DFT results

LDA gives Hf6Ag5Au [Cmm2] (remark: doubtful: it includes the strain energy of another functional's geometry) a heat of formation of -0.22 eV/atom.
r2SCAN0 predicts that Ga2AlTe3 [C2/m] (+2.4% uniaxial strain along [010], other dimensions held) has a calculated energy band gap of 2.55 eV.
SevenNet-0 (machine-learned potential) gives AlMg3Ba2 [R-3m] a frequency of the lowest Γ-point optical mode (negative values denote imaginary frequencies) of 68.41 cm-1.
HSE12 gives PdV [Pmma] (+0.75% uniaxial strain parallel to [100]) a frequency of the lowest Γ-point optical mode (negative values denote imaginary frequencies) of -347.2 cm-1.
PET-OMat-S (machine-learned potential) predicts that MgSc3Mn2 [P4/mmm] (remark: without LO-TO splitting) has a maximum zone-center phonon frequency (no LO-TO splitting) of 240 cm-1.
rVV10 gives Sn3STe4Se [P1] a volume of 30.2 Å^3/atom.
HSE06 predicts that Co3Ni2Ag [P4/mmm] has a heat of formation of 0.00 eV/atom.
HSE06 predicts that LaMnSi [P4/nmm] (on the lattice of LaMnGe) has a mean density of states in a window of roughly ±0.2 eV centred on E_F of 0.298 states/eV per atom, a spin polarisation of the electronic states near the Fermi level of -75.19 % and a largest local magnetic moment (spin contribution) of 4.394 μB. In experiments on LaMnSi (P4/nmm), the ordered moment is 3.27 μB (for Mn, at 1.4 K, by neutron diffraction, on a polycrystal).
r2SCAN predicts that Bi3Rh4Mn4Sb [P-43m] has a calculated energy band gap of 0.00 eV.
PBEsol+DMFT predicts that In3Ni2ZnMg3 [P-62m] has a largest lasting magnetic moment of any d shell in the paramagnetic regime of 0.017 μB, a maximum instantaneous local moment of a d shell of 0.928 μB and a quasiparticle mass enhancement of 1.137.
HSE06 predicts that ordered Si2.5Ge0.5P4 [R-3m] has a volume of 17.2 Å^3/atom.
PET-MAD-S 1.6 (machine-learned potential) predicts that RaP2O6 [P-31m] has a Hill shear modulus of 67.21 GPa, a VRH Young's modulus of 171.9 GPa, a c11 of 305.5 GPa, a c12 of 93.85 GPa, a c13 of 56.63 GPa and a c33 of 185.8 GPa.
HSE06 gives L12 FePt3 [Pm-3m] (-1.6% biaxial strain in the (001) plane) (remark: not the ground state; without LO-TO splitting) a maximum zone-center phonon frequency (no LO-TO splitting) of 200 cm-1.
PBEsol predicts that Hg2Cd2STe3 [R3m] has an a-axis length of 4.496 Å, a c of 43.94 Å, a density of 6.743 g/cm3 and an average distance from each atom to its closest neighbor of 2.707 Å.
HISS+SOC gives Ru6WTa [P4/mmm] a volume of 14.0 Å^3/atom.
GFN1-xTB (tight binding) predicts that AlB4N5 [I-4] has a polycrystalline shear wave velocity of 8.021 km s⁻¹ and a Debye temperature from elastic constants of 1387 K.